Simulation summary

Formula, Space group, System, expt., Functional, Remark, Highest zone-center phonon frequency [cm⁻¹]
Al1 O6 Ti1 Y2, P4/mmm, -, -, MACE-MPA-0 (machine-learned potential), without LO-TO splitting, 711
ordered Si0.5Ge0.25Sn0.25, P-4m2, -1% axial strain in the [001] direction, -, GFN1-xTB (tight binding), without LO-TO splitting, 352
Au1 Ga1 In2 P4, Pmm2, -, -, PET-MAD-S 1.6 (machine-learned potential), without LO-TO splitting, 339
Fe2 Pd1 Pt1, P4/mmm, -, -, MACE-MPA-0 (machine-learned potential), without LO-TO splitting, 231
Sn2GeSi5, Cmm2, -, -, PET-OMat-S (machine-learned potential), without LO-TO splitting, 441
LiInO2 (lithium indium oxide), I41/amd, -1% axial strain in the [001] direction, -, PET-OMAD-S (machine-learned potential), without LO-TO splitting, 551
δ′-niobium nitride, P63/mmc, -, -, PBEsol, without LO-TO splitting, 663
BaSrAsI, R3m, -, -, PET-OMAD-S (machine-learned potential), without LO-TO splitting, 144
Co1 Li1 Nb1 Zr1, Pmm2, -, -, PBE, without LO-TO splitting, 491
MgGeO3, R32, -, "MgGeO3 (R-3): highest zone-centre phonon = 719 cm⁻¹ (powder, 293 K, Raman spectroscopy)", rigid-ion Morse (force field), without LO-TO splitting, 847
Cd2 Hg1 Se1 Te2, P3m1, -, -, SevenNet-l3i5 (machine-learned potential), without LO-TO splitting, 162
ordered TlBr0.5Cl0.5, P4/mmm, -, -, PET-MAD-S 1.6 (machine-learned potential), without LO-TO splitting, 70
Al1 As1 In1 Sb1, R3m, -, -, PBE, without LO-TO splitting, 331
purple plague (AuAl2), Fm-3m, +1% uniaxial strain along [111], -, PET-OMAD-S (machine-learned potential), without LO-TO splitting, 258
Hf3 Nb1 S8, P-4m2, -, -, SevenNet-l3i5 (machine-learned potential), without LO-TO splitting, 376
Be, P63/mmc, -, -, WC, without LO-TO splitting, 686